When Cu3Nb2O8 (P-1) is calculated with Hartree-Fock (remark: not the ground state), the maximum atom-resolved spin moment is 0.920 μB. In the lab, Cu3Nb2O8 (P-1) shows an ordered moment of 0.69 μB (triclinic, polar helicoidal magnetic phase, powder, for Cu, 1.6 K).
When a substitutional As impurity at the Ge site in Ti4Co7Ge6 (Im-3m) (1 in 12) is calculated with vdW-DF2 (remark: doubtful: it includes the strain energy of another functional's geometry), the ΔE_sub is 0.07 eV.
When the (100) surface of NbCrTe5 (P21/m) (8.8 Å film) is calculated with DFT-PBEsol, the magnetic moment per atom is 0.28 μB/atom.
We ran HISS on a substitutional vanadium impurity at the Au site in yuanjiangite (AuSn) (1 in 16) (remark: doubtful) and found that its density of states within about 0.4 eV of the Fermi energy is 0.274 states/eV per atom and its total spin magnetic moment of the cell is 3.576 μB.
When a neutral Cd-site vacancy in hexagonal LiCdBO3 (36-atom cell) is calculated with hybrid DFT (HSE06) (remark: doubtful: a hybrid seldom loses a moment, so this one has probably kept a false state from its start), the computed largest spacing between adjacent energy levels near the Fermi level is 3.106 eV, the computed energy separation between the highest filled and lowest empty states is 0.480 eV, the total spin magnetic moment of the cell is 0.000 μB and the maximum atom-resolved spin moment is 0.517 μB.
We ran hybrid DFT (HSE06) on the (10-10) surface of Ta2Fe3Ga (P6_3/mmc) (12.5 Å film) and found that its magnetic moment per atom is 1.20 μB/atom.
When Ni6In2BiSb (P-6m2) is calculated with hybrid DFT (HSE06), the density of states within about 0.4 eV of the Fermi energy is 0.383 states/eV per atom.
When the (110) surface of CuAl5 (Pmmm) (9.0 Å film) is calculated with DFT (r2SCAN), the surface formation energy is 0.90 J/m2.
When ScTaRuFe (F-43m) is calculated with DFT (r2SCAN) (remark: doubtful), the average v_F is 3.193 10⁵ m/s.
When the (11-20) surface of CdAlSbSe (R3m) (10.8 Å film) is calculated with HSE12s, the computed band gap is 1.89 eV.
When a substitutional Li impurity at the Sb site in Sb2Se2Te (R-3m) (1 in 26) is calculated with DFT-PBEsol, the computed largest spacing between adjacent energy levels near the Fermi level is 0.405 eV and the computed energy separation between the highest filled and lowest empty states is 0.000 eV.
When a substitutional Ga impurity at the Sn site (next to 3 S and 3 Se) in Sn2GeS2Se4 (P3m1) (1 in 8) is calculated with r²SCAN+D3(BJ)-ATM, the ΔE_sub is 0.59 eV.
We ran SOGGA on the (100) surface of Rh3Pt7 (C2/m) (13.7 Å film) and found that its work function φ is 4.89 eV.
We ran r²SCAN+D3(BJ)-ATM on a substitutional Ga impurity at the Ge site in perovskite ZnGeO3 (Pnma) (1 in 8) and found that its ΔE_sub is 1.30 eV.
We ran DFT (r2SCAN) on Ta2Ru5Co (P4/mmm) and found that its enthalpy of formation is -0.17 eV/atom.
When a neutral Se vacancy (site 6 of 7) in Cd7HgSe7Te (Cm) (32-atom cell, from the pure elements) is calculated with DFT (r2SCAN), the E_f is 1.94 eV.
We ran MGGAC on the (100) surface of MgAgZn2 (I-4m2) (4.1 Å film) and found that its work function φ is 3.81 eV.
We ran BEEF-vdW on a substitutional Al impurity at the Pb site (site 3 of 3) in Pb4Hf3TiO12 (Pm) (1 in 8) (remark: doubtful: it includes the strain energy of another functional's geometry) and found that its ΔE_sub is -0.45 eV.
We ran hybrid DFT (HSE06) on CaSn2 (R-3m) (remark: doubtful: it includes the strain energy of another functional's geometry) and found that its enthalpy of formation is -0.49 eV/atom.
When Zr substituting for Ti (14-fold site) in Ti5Si4 (P41212) (1 in 20) is calculated with DFT (r2SCAN), the a is 6.718 Å, the c lattice constant is 12.21 Å, the average bond length at the dopant site (14 nearest neighbors) is 2.881 Å and the ΔV/V (per-atom volumes) is 1.415 %.
When BaMg3Ga2 (C2/m) is calculated with DFT (r2SCAN), the a is 16.94 Å, the b-axis lattice constant is 4.607 Å, the c lattice constant is 8.610 Å, the ρ is 3.786 g/cm3, the average nearest-neighbor distance is 2.872 Å and the lattice parameter β (conventional cell) is 114.0 °.
When Hf9BiSi5 (Amm2) (middle pair) is calculated with hybrid DFT (HSE06) (remark: doubtful: it includes the strain energy of another functional's geometry), the energy of the pair relative to the two isolated defects is -0.253 eV.
We ran DFT-PBEsol on WMo2CrN4 (P3m1) and found that its a is 2.800 Å and its c lattice constant is 22.15 Å.
When the (010) surface of HgSbTeI (Cm) (8.5 Å film) is calculated with DFT-PBEsol, the surface formation energy is 0.31 J/m2.